Computed values

Ag in Fm-3m was studied in GFN1-xTB (tight binding), where its average volume per atom equals 18.9 A^3/atom. Measurements on Ag (Fm-3m) find a volume of 16.87 Å³/atom (diffraction).

Within GGA-PBEsol, Sr2ZrSnO6 in I4/m (+2% biaxial strain in the (110) plane) (remark: doubtful) is found to have a CBM effective mass of 0.49 m_0.

Within DFT-LDA, TiVO4 in P21/c, #14 (+0.5% biaxial strain in the (001) plane) is found to have a maximum first-shell O–neighbour separation r_max of 1.952 angstrom and a strain component in the direction normal to (001) of -0.396 %.

NaVO2S in P4/mmm was studied in GGA-PBE, where its computed bandgap equals 0.00 eV.

MnCoNi6 in P4/mmm, #123 (-1.6% biaxial strain in the (001) plane) was studied in MEAM (force field), where its average volume per atom equals 11.0 A^3/atom.

Within SevenNet-0 (machine-learned potential), Ba2ZrRuO6 in Fm-3m, #225 is found to have an average volume per atom of 14.3 A^3/atom.

Pb2MgSe2Te in P-3m1, #164 was studied in GGA-PBEsol, where its lowest zone-center optical phonon frequency (negative if imaginary) equals 51.54 cm⁻¹.

SnGeC3 in R3m was studied in MACE-MPA-0 (machine-learned potential), where its bulk modulus K equals 159 GPa.

Within PBE+U, Mn3SeO6 in R-3 is found to have a magnetic moment of 1.30 Bohr magnetons per atom.

Li2NbSe2 in Fmm2 was studied in AM05, where its computed bandgap equals 0.00 eV.

Within GGA-PBE, Ni3AgCu2Sn2 in Pmm2, #25 (+3.6% biaxial strain in the (001) plane) is found to have a DOS within ~0.2 eV of E_F of 0.594 states/eV per atom, an energy relative to the unstrained structure of 16.53 meV atom⁻¹ and an average in-plane stress (tensile positive) of 4.909 GPa.

InGaAlN3 in P3m1, #156 was studied in PET-OMat-S (machine-learned potential), where its average volume per atom equals 12.8 A^3/atom.

Within PBEsol+D3, InGaO3 in R3c, #161 (+5.4% shear strain between [1-100] and [11-20]) is found to have a computed bandgap of 1.59 eV. Measurements on unstrained InGaO3 (β-Ga2O3 type, C2/m) find a band gap of 3.3 eV (approximate).

ScIn2GaO6 in R3, #146 was studied in r²SCAN+D3(BJ), where its elastic Debye temperature θ_D equals 518.9 K.

MnFeCo4Ni2 in P3m1, #156 (-1% biaxial strain in the (0001) plane) was studied in PET-OMat-S (machine-learned potential), where its energy relative to the unstrained structure equals 2.734 meV atom⁻¹ and its average in-plane stress (tensile positive) equals -3.990 GPa.

ordered Sn0.25Ge0.25Si0.5O2 in Pm, #6 was studied in HSE06@PBE, where its computed E_g (direct) equals 4.234 eV.